{"formula": "SiO₂", "sg": "P6₂22, #180", "xc": "WC", "calculated smallest direct gap [eV]": 5.956, "experimental value": "SiO2 (P42/mnm): optical gap = 8.75 eV (single crystal, 290 K, optical absorption threshold)"}
{"formula": "ordered Ga₀.₇₅Al₀.₂₅N", "sg": "P-43m, #215", "xc": "HSE06@PBE", "calculated smallest direct gap [eV]": 3.642, "experimental value": "Ga0.75Al0.25N (alloy, P63mc): band gap = 3.95 eV (film, 106 nm, 300 K, spectroscopic ellipsometry)"}
{"formula": "KLiTa2O6", "sg": "R32", "case": "at 2 GPa", "xc": "HSE06@PBE", "calculated smallest direct gap [eV]": 4.451}
{"formula": "ordered Hg₀.₅Cd₀.₅S₀.₇₅Se₀.₂₅", "sg": "P3m1, #156", "xc": "DFT-r2SCAN", "calculated smallest direct gap [eV]": 0.367}
{"formula": "cesium lead tin chloride Cs₂PbSnCl₆", "sg": "P4/mmm, #123", "case": "+2.25% shear deformation between [110] and [001]", "xc": "DFT-PBE", "calculated smallest direct gap [eV]": 1.426}
{"formula": "Ba3SnO4", "case": "sheet, +2% uniaxial strain along a shortest lattice vector, other dimensions held", "xc": "HSE06@PBE", "calculated smallest direct gap [eV]": 1.644}
{"formula": "Mg₂ZrGeO₆", "sg": "R3, #146", "xc": "DFT-HSE06", "calculated smallest direct gap [eV]": 5.538}
{"formula": "ordered Cd₀.₂₅Zn₀.₇₅Se", "sg": "P-43m, #215", "xc": "RPBE", "calculated smallest direct gap [eV]": 1.246, "experimental value": "Cd0.25Zn0.75Se (alloy, F-43m): band gap = 2.46 eV (film, 15 K, photoluminescence)"}
{"formula": "ordered Sc₀.₂₅Al₀.₂₅In₀.₅N", "sg": "P2/m, #10", "case": "(001) biaxial strain, ε = +1%", "xc": "GLLB-SC", "calculated smallest direct gap [eV]": 2.114}
{"formula": "scandium gallium oxide Sc₃GaO₆", "sg": "R3, #146", "case": "(11-20) biaxial strain, ε = +3%", "xc": "DFT-r2SCAN", "calculated smallest direct gap [eV]": 4.779}
{"formula": "ordered Ge₀.₆₂₅Si₀.₃₇₅", "sg": "Cm, #8", "case": "(001) biaxial strain, ε = +1%", "xc": "DFT-PBEsol", "remark": "doubtful: the gap is so narrow that the bands may be crossed or inverted", "calculated smallest direct gap [eV]": 0.154}
{"formula": "Ga₆PAs₅", "sg": "Cm, #8", "xc": "DFT-PBE", "calculated smallest direct gap [eV]": 0.369}
{"formula": "ordered BaZr₀.₅Ti₀.₅O₃", "sg": "Fm-3m, #225", "xc": "r2SCAN0", "calculated smallest direct gap [eV]": 4.959}
{"formula": "Sc2GeSiO7", "sg": "Cm", "case": "on the lattice of Y2GeSiO7", "xc": "DFT-PBEsol", "calculated smallest direct gap [eV]": 3.985}
{"formula": "HfZrO4", "sg": "R-3m", "case": "at 1.5 GPa", "xc": "HSE06@PBE", "calculated smallest direct gap [eV]": 5.573}
{"formula": "MgZnAsCl", "case": "sheet, +1% biaxial strain in its plane", "xc": "DFT-HSE06", "calculated smallest direct gap [eV]": 1.996}
{"formula": "Ba2AlTaO6", "sg": "P4/mmm", "xc": "PBE0", "calculated smallest direct gap [eV]": 3.400}
{"formula": "B1 NaI", "xc": "GW (G0W0@PBE)", "calculated smallest direct gap [eV]": 5.571, "experimental value": "optical gap = 5.6 eV (lowest absorption peak)"}
{"formula": "cadmium iron oxide CdFe₂O₄", "sg": "I4₁/amd, #141", "case": "+4.5% shear deformation between [110] and [001]", "xc": "DFT-HSE06", "calculated smallest direct gap [eV]": 2.982, "largest spin moment on one atom [μB]": 4.214, "experimental value": "CdFe2O4 (alloy, Fd-3m): smallest direct gap = 2.1 eV (film, 130 nm, optical absorption)"}
{"formula": "O3-NaScO2", "sg": "R-3m", "xc": "PBE+D2", "calculated smallest direct gap [eV]": 4.663}
{"formula": "cubic HfO₂", "sg": "Fm-3m, #225", "xc": "SCAN", "calculated smallest direct gap [eV]": 4.267, "experimental value": "HfO2 (monoclinic, P21/c): smallest direct gap = 5.61 eV (powder, 300 K, diffuse reflectance)"}
{"formula": "alpha-V₂O₅", "sg": "Pmmn, #59", "xc": "HSE06+D3(BJ)", "calculated smallest direct gap [eV]": 3.740, "experimental value": "smallest direct gap = 2.3 eV (powder, diffuse reflectance)"}
{"formula": "Ga3InN4", "sg": "P3m1", "xc": "DFT-r2SCAN", "calculated smallest direct gap [eV]": 1.072, "experimental value": "In0.25Ga0.75N (alloy, wurtzite, P63mc): band gap = 2.71 eV (film, spectroscopic ellipsometry)"}
{"formula": "ordered Ge₀.₅Si₂.₅N₄", "sg": "I-4, #82", "case": "P = 4 GPa", "xc": "DFT (LDA)", "calculated smallest direct gap [eV]": 3.812}